DFT results

Crystal; Space group; System; Functional; Remark; Result; expt.
monoclinic Ba2CuTeO6; C2/m; -; r²SCANh; -; E_f -2.02 eV per atom; -
A-type Ce2O3; -; -; HSE06+D3; -; E_f -3.65 eV per atom; formation enthalpy -429.31 kcal/mol (hexagonal, 298.15 K, oxygen bomb calorimetry)
tetragonal Bi2O2Se; I4/mmm; on the r2SCAN structure; r²SCAN with independent particles and HSE06's gap, at 589 nm; -; "refractive index n 3.83; optical anisotropy Δn 0.773"; -
Ba4Ag3Ge20; Pm-3n; -; AM05; -; E_f -0.28 eV per atom; -
tetragonal LiAlO2; P4_12_12; -; HSE; -; "lattice parameter along the a axis 5.169 Å; length of lattice vector c 6.233 Å"; a = 5.17, c = 6.295 Å (diffraction)
orthorhombic InVO4; -; -; r²SCAN; -; E_f -2.28 eV per atom; -
Cs3Bi2Br9 perovskite; -; on the r2SCAN+rVV10 structure; G0W0 from HSE06; -; calculated bandgap 4.24 eV; optical gap 2.62 eV (powder, absorption edge)
LiGaO2; Pna21; -; AM05; -; "polycrystalline shear modulus G 47.2 GPa; polycrystalline Young's modulus E 120 GPa; ν (polycrystalline) 0.268; elastic stiffness constant C11 165 GPa; elastic stiffness constant C12 65.5 GPa; elastic stiffness constant C13 49.2 GPa"; -
Tl2O3; Ia-3; -; BLYP; -; E_f -0.61 eV per atom; formation enthalpy -394.6 kJ/mol, or -0.818 eV/atom (Mn2O3 type (D5_3), 298 K)
monoclinic Li2In2GeSe6; Cc; -; optB88-vdW; -; E_f -0.70 eV per atom; -
cubic VO; -; -; vdW-DF2; -; cell volume per atom 10.3 A^3/atom; volume 8.57 Å³/atom (diffraction)
monoclinic MnSiO3; P2_1/c; -; r²SCAN+D4; in its own antiferromagnetic order; net magnetic moment μ 0.00 μB/atom; -
gamma-Ag2WO4; -; -; HSE; -; lattice parameter along the a axis 9.435 Å; a = 9.35 Å (powder)
n = 2 Ruddlesden–Popper Sr3Ti2O7; -; -; rev-vdW-DF2; -; calculated bandgap 1.93 eV; band gap 3.14 eV (powder, UV-visible diffuse reflectance)
delta-TaN; Fm-3m; -; GGA-PBE; -; E_f -0.83 eV per atom; TaN (hexagonal): formation enthalpy -251 kJ/mol (298 K)
monoclinic Na2ZnGe2S6; Cc; -; r²SCAN; -; energy of cohesion 3.48 eV per atom; -